CaF2 [Fm-3m]; RPBE+D3; calculated largest energy gap near the Fermi level: 7.668 eV; calculated HOMO-LUMO gap: 7.668 eV [lab value: optical gap = 11.11 eV (single crystal, synchrotron normal-incidence reflectance)]
monoclinic As2Sb2SeTe5 [No. 8], S on the Te site (STe) (site 3 of 5), 1 in 15; HSE06@PBE; calculated largest energy gap near the Fermi level: 0.727 eV; calculated HOMO-LUMO gap: 0.727 eV
MoWSSe3 [P3m1]; r2SCANh; calculated largest energy gap near the Fermi level: 1.339 eV; calculated HOMO-LUMO gap: 1.339 eV
orthorhombic tin oxide (SnO2) [No. 65], P on the O site (PO) (site 2 of 2), under -2.4% of biaxial strain in the (110) plane, 6.25% P; HSE06@PBE; calculated largest energy gap near the Fermi level: 1.259 eV; calculated HOMO-LUMO gap: 1.259 eV; total magnetization of the cell: 1 Bohr magnetons; max. atomic spin moment ms: 0.329 Bohr magnetons [lab value: undoped SnO2 (rutile, P42/mnm): band gap = 3.7 eV (0 K)]
orthorhombic ordered W0.75Mo0.25Se2 [No. 25]; r2SCANh; calculated largest energy gap near the Fermi level: 1.411 eV; calculated HOMO-LUMO gap: 1.411 eV
cubic perovskite CsMgF3, In on the Mg site (InMg), 25% In; PBE (remark: doubtful); calculated largest energy gap near the Fermi level: 3.321 eV
monoclinic lead titanium oxide (PbTiO3) [No. 6], In on the Pb site (InPb), 1 in 6; LDA; calculated largest energy gap near the Fermi level: 0.979 eV; calculated HOMO-LUMO gap: 0.025 eV
zinc blende Si0.5Ge0.5; HSE06; calculated largest energy gap near the Fermi level: 1.276 eV; calculated HOMO-LUMO gap: 1.276 eV [lab value: Si0.5Ge0.5 (alloy, amorphous): optical gap = 1.43 eV (film, hydrogenated a-Si,Ge:H, about 50 at.% Ge, magnetron sputtered, Tauc plot)]
Si5GeN8 [Cc], Ga substituting for Si (site 2 of 5), 1 in 10; PBE+D3(BJ) (remark: doubtful: the moment doesn't fit the electron count, so bands are partly filled on this k-mesh); calculated largest energy gap near the Fermi level: 4.267 eV; calculated HOMO-LUMO gap: 0.000 eV
ordered GaSe0.5S0.5, neutral Se vacancy (VSe) in a sheet, 32-atom cell; HSE06; calculated largest energy gap near the Fermi level: 1.796 eV; calculated HOMO-LUMO gap: 1.796 eV
rhombohedral CdZn3S3Se [No. 160], Au on the Zn site (AuZn), 8.33% Au; BLYP; calculated largest energy gap near the Fermi level: 1.258 eV; calculated HOMO-LUMO gap: 0.000 eV
zinc blende GaN; r2SCAN+rVV10; calculated largest energy gap near the Fermi level: 2.174 eV; calculated HOMO-LUMO gap: 2.174 eV [lab value: band gap = 3.23 eV (zincblende, direct, modulated photoreflectance)]
trigonal Ga3AlP3As [No. 156], neutral Al vacancy (VAl), 32-atom cell; HSE06 (remark: doubtful: the moment doesn't fit the electron count, so bands are partly filled on this k-mesh); calculated largest energy gap near the Fermi level: 1.494 eV; calculated HOMO-LUMO gap: 0.000 eV; total magnetization of the cell: 0.511 Bohr magnetons; max. atomic spin moment ms: 0.052 Bohr magnetons
tetragonal ordered Ge2.5Si0.5N4 [No. 82], neutral H at an interstitial site (H_i), 28-atom cell; PW91; calculated largest energy gap near the Fermi level: 2.420 eV; calculated HOMO-LUMO gap: 0.000 eV
Ba2ZrSnO6 [Fm-3m]; r2SCAN; calculated largest energy gap near the Fermi level: 4.787 eV; calculated HOMO-LUMO gap: 4.787 eV [lab value: BaZr0.5Sn0.5O3 (alloy, Pm-3m): band gap = 4.2 eV (UV-vis diffuse reflectance at room temperature)]
trigonal Sn3S2Se4 [No. 156]; PBE+D3(BJ); calculated largest energy gap near the Fermi level: 0.587 eV; calculated HOMO-LUMO gap: 0.587 eV